Computed values

Sr3Ga3TaSi2O14 in P321; PBE0; volume per atom: 13.2 Å³ per atom; vs experiment: volume = 13.15 Å³/atom (diffraction)
delta′-LiAl3 in Pm-3m; PBE+D3; elastic stiffness constant C33: 146 GPa; elastic stiffness constant C44: 46.0 GPa; elastic stiffness constant C66: 46.0 GPa
FeGa3 in P4_2/mnm; optB88-vdW; a: 6.262 Å; lattice parameter c: 6.587 Å; vs experiment: a = 6.253, c = 6.546 Å (1.5 K, neutron powder diffraction)
NaYTe4O10 in P4_2/nbc; LAK; calculated smallest valence-to-conduction band separation at the same k-point: 3.89 eV
Heusler Fe2VSn; r2SCAN; energy of cohesion: 4.27 eV per atom
HgTe in F-43m; PET-OMAD, harmonic, on a structure that the potential relaxed and DFT didn't; transverse optical phonon frequency at the Γ point: 109 cm^-1; vs experiment: zone-centre TO phonon = 14.63 meV (zinc blende, 290 K, neutron scattering)
orthorhombic perovskite SmFeO3; vdW-DF-cx; volume per atom: 11.5 Å³ per atom; vs experiment: volume = 11.64 Å³/atom (296 K, diffraction)
CdIn2S4 in Fd-3m, on the r2SCAN structure; r2SCAN0; calculated smallest valence-to-conduction band separation at the same k-point: 3.36 eV; vs experiment: smallest direct gap = 2.62 eV (spinel, 300 K, allowed transition, optical)
YbAl2 in Fd-3m; PBE; a: 7.869 Å; vs experiment: a = 7.884 Å (powder XRD)
zinc-blende AlP; HSE06+D3; a: 5.420 Å; vs experiment: a = 5.451 Å (cubic)
NbBr5 in P-1, using the r2SCAN-rVV10 relaxed structure; r2SCAN with its own U and V; calculated Eg: 2.07 eV; vs experiment: NbBr5 (phase not stated): band gap = 2.0 eV
VCo3 in P6_3/mmc; LAK; m_spin(V): 1.73 μ_B; m_spin(Co): 1.88 μ_B